Calculated properties

compound & space group & case & measured & functional & remark & result \\
\hline
hexagonal WMoTe$_{4}$ & P$\bar{6}$m2, No. 187 & (0001)-plane biaxial strain: -1.5%, cell clamped out of plane & - & DFT-LDA & - & E(ε) − E(0) 6.447 meV/atom; ⟨σ$_{∥}$⟩ (tension positive) -2.859 GPa \\
SnGe2SiO8 & C2/m & -0.5% biaxial strain in the (001) plane & - & r²SCAN & - & longest O–X distance (X = first-shell neighbor) 2.027 angstrom; strain perpendicular to the (001) plane 0.524 % \\
monoclinic Pd$_{2}$NiPtGe$_{4}$ & Pm, No. 6 & +3% (100) biaxial strain & - & GGA-PBEsol & - & longest Ni–X distance (X = first-shell neighbor) 2.572 angstrom; strain perpendicular to the (100) plane -3.179 % \\
MnP-type zirconium monotelluride & Pnma, No. 62 & - & - & optB86b-vdW & - & density of states within about 0.2 eV of the Fermi energy 0.398 states/eV per atom \\
Hf2NbTiSi4 & Pm & - & - & SevenNet-0 (machine-learned potential) & - & enthalpy of formation -0.8 eV per atom \\
nickel & - & - & C12 152 GPa (fcc, single crystal), C44 124.7 GPa (cubic, single crystal, 298 K), ordered moment 0.62 μB (for Ni, neutron scattering), Poisson's ratio 0.312 (293 K, unmagnetised, soft), longitudinal speed of sound 5600 m/s, or 5.6 km/s (298 K), transverse speed of sound 2990 m/s (polycrystal, unmagnetized) & r²SCAN & - & c$_{12}$ 171.2 GPa; c$_{44}$ 143.5 GPa; maximum local spin moment 0.712 μB; ν$_{H}$ 0.289; v$_{L}$ (polycrystal) 6.220 km/s; transverse sound velocity v$_{t}$ of the polycrystalline aggregate 3.389 km/s \\
monoclinic GaAlSb$_{2}$ & Cm, No. 8 & - & - & GGA-PBEsol & - & volume 29 Å³ per atom \\
NbSnTe$_{4}$ & - & two-dimensional crystal & - & WC & doubtful & vacuum work function 5.0 eV \\
rhombohedral Sc$_{5}$Ga$_{2}$N$_{7}$ & R$\bar{3}$m, No. 166 & - & - & GGA-PBE & - & volume 11 Å³ per atom \\
delafossite copper aluminum dioxide & R$\bar{3}$m, No. 166 & - & volume 10.04 Å³/atom (diffraction) & SevenNet-0 (machine-learned potential) & - & volume 10 Å³ per atom \\
CuAu-ordered Ga$_{2}$SbAs & P$\bar{4}$m2, No. 115 & -0.8% (110) biaxial strain & unstrained GaAs0.5Sb0.5 (alloy, F-43m): band gap 0.81 eV & SCAN & - & calculated VBM–CBM gap 0.0 eV \\
orthorhombic TaNb$_{4}$N$_{5}$ & Amm2, No. 38 & +2.4% (010) biaxial strain & - & WC & - & density of states within about 0.2 eV of the Fermi energy 0.083 states/eV per atom \\
tetragonal MoGeSi & I4mm, No. 107 & - & - & GGA-PBEsol & - & lattice constant a 3.246 angstrom; c 8.013 angstrom; density ρ 7.737 g cm⁻³; mean nearest-neighbour distance 2.619 angstrom; minimum first-shell distance around Mo 2.623 angstrom; longest Mo–X distance (X = first-shell neighbor) 2.737 angstrom \\
orthorhombic Rh$_{5}$Ga$_{2}$As & Pbam, No. 55 & +1.5% (100) biaxial strain & - & GGA-PBEsol & doubtful & E(ε) − E(0) 5.486 meV/atom \\
Ca2OsH6 & Fm-3m & - & - & HSE & - & calculated VBM–CBM gap 4.1 eV \\
tetragonal Mn$_{2}$FeCo & P4/mmm, No. 123 & -2% axial strain in the [001] direction & - & SCAN & doubtful: it includes the strain energy of another functional's geometry & E(ε) − E(0) 5.371 meV/atom \\
tetragonal La$_{2}$AgZn & P4/mmm, No. 123 & - & - & GGA-PBE & - & density of states within about 0.2 eV of the Fermi energy 1.069 states/eV per atom; mean magnitude of the group velocity on the Fermi surface 3.015 10⁵ m/s \\
tetragonal In$_{4}$P$_{2}$AsSb & P$\bar{4}$2m, No. 111 & - & - & SevenNet-0 (machine-learned potential) & - & minimum optical phonon frequency ω$_{min}$ at the Γ point (imaginary modes negative) 50.09 cm⁻¹ \\
orthorhombic BaZrTe$_{6}$ & Amm2, No. 38 & (001)-plane biaxial strain: +3%, cell clamped out of plane & - & r²SCAN & - & density of states within about 0.2 eV of the Fermi energy 0.452 states/eV per atom \\
orthorhombic MgCd$_{2}$SSe$_{2}$ & Imm2, No. 44 & -3.6% (001) biaxial strain & - & PET-OMAD-S (machine-learned potential) & - & volume 26 Å³ per atom \\
tetragonal AgCuAl$_{2}$Se$_{4}$ & I$\bar{4}$, No. 82 & - & - & GGA-PBE & - & electron band mass 0.12 m₀ \\
Mg2SnHgO4 & R3m & - & - & DFT-LDA & doubtful: it includes the strain energy of another functional's geometry & enthalpy of formation -1.9 eV per atom \\
rhombohedral barium carbonate & R3m, No. 160 & - & BaCO3 (Pnma): volume 15.19 Å³/atom (diffraction) & r²SCAN & - & volume 15 Å³ per atom \\
elpasolite Rb2NaYF6 & Fm-3m & - & - & HSE06@PBE & - & calculated VBM–CBM gap 8.6 eV \\
Sr2HfPbO6 & Amm2 & - & - & GGA-PBEsol & doubtful: it includes the strain energy of another functional's geometry & enthalpy of formation -2.6 eV per atom \\
tetragonal Th$_{2}$Cu & I4/mcm, No. 140 & - & - & MACE-MPA-0 (machine-learned potential) & - & bulk modulus 66 GPa \\
orthorhombic MnPtNi$_{2}$ & Pmm2, No. 25 & -2% (001) biaxial strain & - & DFT-LDA & - & density of states within about 0.2 eV of the Fermi energy 1.307 states/eV per atom; mean magnitude of the group velocity on the Fermi surface 2.123 10⁵ m/s; spin polarization around the Fermi energy 11.63 %; maximum local spin moment 3.144 μB \\
orthorhombic Co$_{4}$NiSi$_{10}$ & Immm, No. 71 & - & - & r²SCAN & - & longest Si–X distance (X = first-shell neighbor) 2.683 angstrom \\
indium mononitride & - & +1.5% shear deformation between [11$\bar{2}$0] and [0001] & - & PBE+D3(BJ) & - & minimum optical phonon frequency ω$_{min}$ at the Γ point (imaginary modes negative) 79.61 cm⁻¹ \\
ordered Mg0.5Cd0.5Cl2 & - & isolated sheet, biaxial strain ε∥ = -0.75% & - & r2SCAN+D3(BJ) & - & VBM depth below vacuum 8.3 eV \\
trigonal Sn$_{3}$C$_{3}$Si$_{2}$ & P3m1, No. 156 & - & - & PET-OMAD-S (machine-learned potential) & doubtful: it relaxed to a cell whose proportions differ from the given one's by over 8%; without LO-TO splitting & top zone-centre optical mode 790 cm⁻¹ \\
tetragonal Fe$_{3}$Pd$_{2}$ & I4/mmm, No. 139 & - & - & TPSS & - & density of states within about 0.2 eV of the Fermi energy 0.650 states/eV per atom; spin polarization around the Fermi energy -42.54 %; maximum local spin moment 2.831 μB \\